DFT results

formula; space group; system; theory; remark; result; measured
Cr₂PtRu; Pmmm; -; DFT (r2SCAN); -; volume 12.9 Å³/atom; -
CuS₄W; P2/c; pressurized to 4 GPa; optB88-vdW; -; density of states within about 0.4 eV of the Fermi level 0.485 states/eV per atom; -
RuNi2Ge4; R-3m; -; PET-OMat-S (machine-learned potential); -; lowest optical phonon at the zone centre (negative if imaginary) 93.32 cm⁻¹; -
AuBi₄Pd₅; Immm; -; DFT (PBEsol); -; volume 20.7 Å³/atom; -
face-centered cubic Rh; -; -; MACE-MPA-0 (machine-learned potential); -; volume 14.1 Å³/atom; volume = 13.75 Å³/atom (diffraction)
Mn₂RuV; P4/mmm; -; TM; not the ground state; net magnetic moment 0.96 μB/atom; -
Ba₃O₂P₂Se₆; P3̄m1; using the Ba₃P₂O₂S₆ cell parameters; DFT (PBEsol); -; mean electron effective mass 0.27 m_e; -
RbNaTa2O6; Amm2; -; SevenNet-0 (machine-learned potential); -; lowest optical phonon at the zone centre (negative if imaginary) 54.38 cm⁻¹; -
CoNbV₄; F4̄3m; -; DFT (r2SCAN); doubtful; volume 14.1 Å³/atom; -
CaCdGa₃; I4̄m2; -; DFT (PBEsol); without LO-TO splitting; highest zone-center phonon frequency 249 cm-1; -
C₆H₁₈Cr₂N₁₂; R3̄; pressurized to 2 GPa; r²SCAN+rVV10; -; change in volume -8.224 %; -
BaCuBiS3; P21/m; -; DFT (r2SCAN); -; "shortest distance from S to its first shell of neighbours 2.364 Å; longest distance from S to its first shell of neighbours 3.204 Å"; -